Compound & Symmetry & System & measured & Functional & Remark & Atomic volume [Å³/atom] \\
\hline
hafnium platinum germanide (HfPtGe) & Pnma & - & - & DFT (PBEsol) & - & 17 \\
NbMoAuAl5 & Pmm2 & - & - & DFT (PBEsol) & - & 15 \\
RhCo3Ni2Pt6 & I4/mmm & - & - & DFT (r2SCAN) & doubtful & 14 \\
monoclinic YAl₂BN₄ & No. 10 & - & - & hybrid DFT (HSE06) & - & 10 \\
Ge$_{13}$SiC$_{2}$ & Cm & uniaxial [001] strain of -3% & - & r2SCAN+D3(BJ)-ATM & - & 19 \\
HgAgLiSiTe$_{4}$ & Pc & - & - & SevenNet-l3i5 (machine-learned potential) & - & 32 \\
ZnCu$_{2}$SiS$_{2}$Se$_{2}$ & Fmm2 & under 8 GPa pressure & - & DFT (LDA) & - & 18 \\
beta-PbO$_{2}$ & P4$_{2}$/mnm & biaxially strained by +2% in the (001) plane & unstrained PbO2 (P42/mnm): volume 13.88 Å³/atom (diffraction) & CHGNet 0.3.0 (machine-learned potential) & - & 15 \\
NbBaP$_{2}$O$_{8}$ & P-3m1 & - & - & DFT (r2SCAN) & - & 15 \\
lead hafnium titanium oxide (Pb$_{2}$HfTiO$_{6}$) & I4/mmm & - & - & PET-MAD-S 1.6 (machine-learned potential) & - & 13 \\
Ag3P11 & Cm & - & volume 20.31 Å³/atom (diffraction) & revTPSS & - & 20 \\
NaHSe & P2$_{1}$/m & - & - & BEEF-vdW & - & 20 \\
C6H2Cl2O4 & P21/c & at 6 GPa & C6H2Cl2O4 (P21/c) at ambient pressure: volume 12.31 Å³/atom (100 K, diffraction) & HSE06+D3(BJ) & - & 10 \\
Ga$_{3}$B$_{3}$As$_{4}$Sb$_{2}$ & P3m1 & - & - & PET-MAD-S 1.6 (machine-learned potential) & - & 20 \\
In$_{4}$CdP$_{4}$S & R3m & biaxially strained by +1% in the (0001) plane & - & hybrid DFT (HSE06) & - & 26 \\
Rh-Zn-Pd-Bi compound Rh$_{2}$ZnPdBi$_{8}$ & Cmmm & - & - & DFT (PBEsol) & - & 25 \\